(110)-oriented Heusler MnNi$_2$Sb surface (space group Fm-3m), 4.2 Å thin film by DFT (LDA) → net magnetization 1.08 μ_B/atom
SiGe7 (space group P-43m), neutral Ge vacancy (next to 4 Ge), 64-atom cell, Ge-rich by MACE-MPA-0 (machine-learned potential) → defect formation energy 1.88 eV
(010)-oriented CoCuSi$_2$ surface (space group Pmc2$_1$), 5.7 Å thin film by PET-OMat-S (machine-learned potential) → surface energy 1.47 J/m2
Au2AgSn (space group Cmcm), (001) surface, 7.4 Å film by DFT-PBEsol → WF 4.70 eV
(100)-oriented β-AlGaO$_3$ surface, 10.4 Å thin film by HSE06@PBE → calculated direct band gap 4.158 eV; vs experiment: AlGaO3 (alloy, R-3c): band gap 6.45 eV (film, XPS energy-loss onset)
Mg$_2$SnGeO$_6$ (space group Cm) by PBE+D3(BJ) (remark: doubtful) → directionally averaged hole effective mass (harmonic mean) 4.375 m_e
AlVC$_2$ (space group R3m) by DFT-PBEsol → Θ$_D$ (elastic) 617.2 K
(001)-oriented rutile VO$_2$ surface, 4.3 Å thin film by DFT-PBE → surface energy 1.41 J/m2
2H-MoTe$_2$ (space group P6$_3$/mmc), free-standing 2D crystal, layer count 2 by rev-vdW-DF2 → average nearest-neighbor distance ⟨d$_{NN}$⟩ 2.728 Å, thickness between the outermost atoms 10.71 Å, mean layer spacing 7.088 Å
Ba$_2$CuO$_2$Cl (space group R-3m), substitutional Cd on the Cu site (CdCu), 1 in every 4 substituted by MACE-MPA-0 (machine-learned potential) → ΔE$_{sub}$ 1.16 eV
SnSi$_4$C$_5$ (space group R3m) by DFT-PBE → atomic volume 11.6 Å^3/atom
ZrSi$_2$N$_4$ (space group P2$_1$/m) by GFN1-xTB (tight binding) → calculated bandgap 1.25 eV
CdZnO2 (space group P3m1), N substituting for O (next to 1 Cd and 3 Zn), 1 in 18 by DFT-PBEsol (remark: doubtful: the moment doesn't fit the electron count, so bands are partly filled on this k-mesh) → net spin magnetization integrated over the cell 0.856 μB, highest spin moment of any atom 0.212 μB
ZrN (space group Cmcm), neutral N vacancy (VN), +2.25% biaxial (10-10) strain, 32-atom supercell, Zr-rich conditions by PET-OMat-S (machine-learned potential) → defect formation energy -0.03 eV
(0001)-oriented dhcp Co surface, 6.0 Å thin film by DFT-PBEsol → average nearest-neighbor distance ⟨d$_{NN}$⟩ 2.407 Å, slab thickness between the outermost nuclei 3.894 Å, shortest nearest-neighbor distance 2.407 Å
Mo$_6$GaAl (space group Pm-3) by DFT (LDA) → density of states within about 0.4 eV of the Fermi energy 0.434 states/eV per atom